Formula; Symmetry; Case; Method; Remark; Result; measured
3C-SiC grown at T = 1600 °C with anion share 1 and doped with Al to a concentration of 10^18.7 cm^-3; -; -; VASP (PBEsol); -; "log10 of the hole concentration in cm⁻³ 18.55; log10 of the compensating charge concentration in cm⁻³ 14.19; supersaturation Δμ -0.640 eV"; -
monoclinic SnPt₂Mg₂Si; P2₁/m; -; r²SCAN; -; magnetic moment 0.00 μ_B/atom; -
orthorhombic thallium oxyfluoride; Pbcm; -; r2SCAN+rVV10; -; E_f -1.41 eV atom⁻¹; -
orthorhombic GaIr₂La₂; Cmce; (0 1 0) surface; PET-MAD; -; "N₂ dissociation TS energy from a machine-learning potential on structures it optimized 0.49 eV; MLIP molecular adsorption energy of N₂ (MLIP-relaxed structures) -0.91 eV; machine-learned force field (MLFF) energy of side-by-side N₂ dissociation products at MLFF-optimized geometries -1.17 eV"; -
gallium-doped silicon with a dopant concentration of 10^19.4 cm⁻³, grown at 1200 °C under a hydrogen partial pressure of 10^−3.5 bar; -; -; VASP (PBEsol with hybrid band edges); -; "log10 of the hole concentration in cm⁻³ 19.40; log₁₀ solid solubility (cm⁻³) 20.04; supersaturation Δμ -0.331 eV"; -
NaVO2(OH)2; Fdd2; -; r²SCAN; -; V/N 11.0 Å³ per atom; -
tetragonal AlIr₂Si; I4/mmm; -; r²SCAN; the magnetic order is undecided; magnetic moment 0.00 μ_B/atom; -
orthorhombic copper diselenide; -; (1 0 1) surface; PBE; -; γ_surf 0.17 J/m2; -
SnSe, doped with 10^18.15 cm⁻³ Na, grown at 325 °C with anion share 1 and 10^−2.5 bar of hydrogen, annealed at 275 °C; -; -; HSE (33% exact exchange) defect energies in mass action; in holes, at the solubility limit; log₁₀(doping limit/cm⁻³) 18.90; -
tetragonal Pt₃Si; I4/mcm; (1 1 2) surface; r²SCAN; -; γ_surf 1.55 J/m2; -
orthorhombic Th₂LaSe₄; Cmmm; -; r²SCAN; -; E_f -1.97 eV atom⁻¹; -
rhombohedral CaSrO₂; R-3m; -; r²SCAN; -; calculated bandgap 3.90 eV; -
trigonal Cu₃CsS₂; P-3m1; -; r2SCAN+rVV10; -; V/N 26.2 Å³ per atom; -
carbon in −2%-strained Al₁₇Ga₂₉B₂N₄₈; -; -; our DFT code (r2SCAN, Freysoldt); -; "(+/−) CTL depth 0.107 eV; effective Hubbard U of the defect 0.0466 eV"; -
trigonal ZnCd₄; P-3m1; -; r2SCAN+rVV10; -; magnetic moment 0.00 μ_B/atom; -
MgTe with 50% ZnTe, doped with 10^18.5 cm⁻³ Li, grown at 1000 °C with anion share 1 and 10^−1 bar of hydrogen, annealed at 500 °C; -; -; our DFT code (r2SCAN); -; "log10 of the hole concentration in cm⁻³ 18.45; log₁₀ solid solubility (cm⁻³) 20.90; supersaturation Δμ -0.838 eV"; -
tetragonal Ga₂IrRh; P4/mmm; -; LDA; -; "theoretical density 13.57 g/cm^3; density of states at the Fermi energy 0.44 per eV per atom"; -
tetragonal aluminum arsenate; I4₁md; -; r2SCAN+rVV10; -; "electron density-of-states effective mass 0.35 m_0; minimum directional electron effective mass 0.33 m_0; heaviest principal electron mass 0.37 m_0; vertical energy gap from the conduction band edge to the next band up 2.89 eV; density of states effective mass of holes m_dh 1.40 m_0; smallest principal effective mass of holes 1.25 m_0"; -
AlAs with Be impurities at 10^19.5 cm⁻³, grown at 900 °C under conditions corresponding to 0.65 on a scale from anion-poor (0) to anion-rich (1); -; -; our DFT code (r2SCAN); -; "log10 of the hole concentration in cm⁻³ 19.50; acceptor level measured from the valence-band edge 0.0578 eV; supersaturation Δμ -0.247 eV"; -
trigonal barium metavanadate; P-31m; -; r2SCAN+rVV10; -; "theoretical density 4.61 g/cm^3; ΔE vs. competing phases 75 meV/atom; atomisation energy per atom 6.04 eV atom⁻¹"; -
ZrNbN2; R-3m; -; PBE; -; "theoretical density 7.71 g/cm^3; ΔE vs. competing phases 75 meV/atom; atomisation energy per atom 7.29 eV atom⁻¹; density of states at the Fermi energy 0.37 per eV per atom"; -
BaYCu4; Pmma; (010) surface, another cut; r²SCAN; -; γ_surf 0.88 J/m2; -
Pd4Pb4GeAs; Cm; -; r2SCAN+rVV10; -; magnetic moment 0.00 μ_B/atom; -
MgTi2Rh; P4/nmm; -; a learned potential, on a structure that the potential relaxed and DFT didn't; -; "equilibrium volume V_0 from ML force field relaxation only (no DFT relaxation) 16.53 Å³ per atom; MLIP formation energy (MLIP-relaxed structure, no DFT relaxation) -0.380 eV atom⁻¹; MLIP energy above competing phases (MLIP-relaxed structure, no DFT relaxation) 85 meV/atom"; -
(Cd, Te) co-doped AlAs–20% InAs (10^19.15 cm⁻³ Cd, 10^18.7 cm⁻³ Te) grown at 900 °C and anion share 0.73; -; -; VASP (PBEsol with hybrid band edges); -; "log10 of the hole concentration in cm⁻³ 18.03; log₁₀ solid solubility (cm⁻³) 19.01; supersaturation Δμ 0.0738 eV"; -
orthorhombic Hf₂N₂Te; Immm; (0 0 1) surface; r2SCAN+rVV10; -; ionization energy 5.71 eV; -
triclinic Mo₂V₂O₁₁; P-1; -; r2SCAN+rVV10, under hydrostatic pressure; -; bulk modulus from hydrostatic compression 42 GPa; -
rhombohedral thallium(III) chloride; R-3c; -; HSE06; -; calculated bandgap 1.98 eV; -
rock-salt barium oxide; -; -; HSE06; -; calculated bandgap 3.30 eV; band gap 3.9 eV
orthorhombic TiP₂S₆; Fdd2; -; vdW-DF3-opt2; -; V/N 24.4 Å³ per atom; volume 24.13 Å³/atom (diffraction)
ThRu2Ge2; I4/mmm; -; r²SCAN; -; E_f -0.74 eV atom⁻¹; -
ZnTe co-doped with 10^17.9 cm⁻³ P and 10^16 cm⁻³ Cl and grown at 475 °C with an anion share of 0.45; -; -; our DFT code (r2SCAN); -; "log10 of the hole concentration in cm⁻³ 17.77; acceptor level measured from the valence-band edge 0.0447 eV; log10 of the compensating charge concentration in cm⁻³ 15.98; supersaturation Δμ 0.0623 eV"; -